rSCAN gives palladium indium selenide (Pd5InSe) (P4/mmm) a density of states within about 0.2 eV of the Fermi level of 0.455 states/eV per atom. r2SCAN+SOC predicts that intermetallic V3Mo2 (R-3m) (-2.25% uniaxial strain along [0001], other dimensions held) has a density of states within about 0.2 eV of the Fermi level of 0.881 states/eV per atom, an energy relative to the unstrained cell of 6.684 meV/atom and a uniaxial stress, positive in tension of -6.519 GPa. HSEsol+SOC predicts that intermetallic AlPtCu4 (F-43m) (on the lattice of MgPtCu4) has a density of states within about 0.2 eV of the Fermi level of 0.268 states/eV per atom. DFT-LDA predicts that intermetallic HfCuSn (P63mc) (+2% uniaxial strain along [1-100]) has a density of states within about 0.2 eV of the Fermi level of 0.389 states/eV per atom. SCAN+rVV10 gives Mg2NiAg (P4/mmm) a density of states within about 0.2 eV of the Fermi level of 0.437 states/eV per atom and a mean Fermi velocity of 6.747 10⁵ m/s. DFT (PBEsol) gives intermetallic TaAl (P213) (on the lattice of TaSn) a density of states within about 0.2 eV of the Fermi level of 0.924 states/eV per atom. TM gives Ni6SiSb (P4/mmm) a density of states within about 0.2 eV of the Fermi level of 0.540 states/eV per atom. Experiment gives VPt3 (phase not stated) an ordered moment of 1 μB (for V, 1.7 K, atomically ordered). r2SCAN+SOC predicts that VPt3 (Pm-3m) has a density of states within about 0.2 eV of the Fermi level of 0.934 states/eV per atom, a largest spin moment on one atom of 1.678 μB and a largest orbital moment on one atom, in size of 0.046 μB. When FeB (Pnma) is measured, the ordered moment is 1.1 μB (for Fe, 4 K, magnetisation). r2SCAN+rVV10 predicts that iron boride (FeB) (Cmcm) has a density of states within about 0.2 eV of the Fermi level of 0.469 states/eV per atom, a mean Fermi velocity of 3.924 10⁵ m/s, a spin polarisation near the Fermi level of -48.38 % and a largest spin moment on one atom of 2.024 μB. PBEsol+SOC gives intermetallic Rh4Fe (I4/m) (remark: not the ground state) a density of states within about 0.2 eV of the Fermi level of 1.279 states/eV per atom, a largest spin moment on one atom of 2.842 μB and a largest orbital moment on one atom, in size of 0.071 μB. r2SCAN meta-GGA predicts that γ''-Ni3Nb has a density of states within about 0.2 eV of the Fermi level of 0.396 states/eV per atom, a mean Fermi velocity of 4.213 10⁵ m/s, a Drude plasma energy (mean over directions) of 4.255 eV, a Drude plasma energy (in the basal plane) of 4.566 eV, a Drude plasma energy (along c) of 3.553 eV and a resistivity times mean free path, ρλ (mean over directions) of 13.35 10⁻¹⁶ Ω m². TM gives gallium aluminum bismuth arsenide (Ga3AlBi3As) (Pm) (on the lattice of Ga3AlSb3As) a density of states within about 0.2 eV of the Fermi level of 0.059 states/eV per atom. DFT-LDA gives CaZnAl (P-62m) a density of states within about 0.2 eV of the Fermi level of 0.466 states/eV per atom. OFR2 predicts that intermetallic SrMgAg5 (I-4m2) (remark: doubtful) has a density of states within about 0.2 eV of the Fermi level of 0.406 states/eV per atom. SCAN predicts that D022 Al3Ta (+1% biaxial strain in the (001) plane) has a density of states within about 0.2 eV of the Fermi level of 0.155 states/eV per atom, a mean Fermi velocity of 3.288 10⁵ m/s, an energy relative to the unstrained cell of 3.271 meV/atom and a mean in-plane stress, positive in tension of 3.213 GPa. rev-vdW-DF2 predicts that intermetallic HfPdZn2 (P4/mmm) has a density of states within about 0.2 eV of the Fermi level of 0.582 states/eV per atom and a mean Fermi velocity of 5.435 10⁵ m/s. r2SCAN+SOC predicts that Nb2W3Mo4 (P-3m1) (+0.5% biaxial strain in the (0001) plane) has a density of states within about 0.2 eV of the Fermi level of 0.433 states/eV per atom. HISS predicts that fcc Ir (-0.8% uniaxial strain along [110]) has a density of states within about 0.2 eV of the Fermi level of 0.640 states/eV per atom and a mean Fermi velocity of 10.24 10⁵ m/s. r2SCAN meta-GGA predicts that V4Mg2CN (P-3m1) has a density of states within about 0.2 eV of the Fermi level of 0.586 states/eV per atom. HSE06 hybrid DFT gives ordered Hf0.5Ti0.5Ge2 (Amm2) a density of states within about 0.2 eV of the Fermi level of 0.245 states/eV per atom, a shear modulus (Hill average) of 81.30 GPa, a Young's modulus (Hill average) of 199.3 GPa, a Poisson's ratio (Hill average) of 0.226, a longitudinal speed of sound in a polycrystal of 5.199 km/s and a transverse speed of sound in a polycrystal of 3.095 km/s. HSE06 hybrid DFT gives SnBa2SbO6 (Fm-3m) a density of states within about 0.2 eV of the Fermi level of 0.075 states/eV per atom. OFR2 predicts that Hf2CSn MAX phase (P63/mmc) (+4.5% shear strain between [1-100] and [0001]) has a density of states within about 0.2 eV of the Fermi level of 0.380 states/eV per atom. r2SCAN+rVV10 predicts that CoGaSn (F-43m) has a density of states within about 0.2 eV of the Fermi level of 0.631 states/eV per atom, a mean Fermi velocity of 6.349 10⁵ m/s, a Drude plasma energy (mean over directions) of 6.436 eV and a resistivity times mean free path, ρλ (mean over directions) of 7.912 10⁻¹⁶ Ω m². HSE06 hybrid DFT gives BaAgGa6 (P4/mmm) a density of states within about 0.2 eV of the Fermi level of 0.271 states/eV per atom.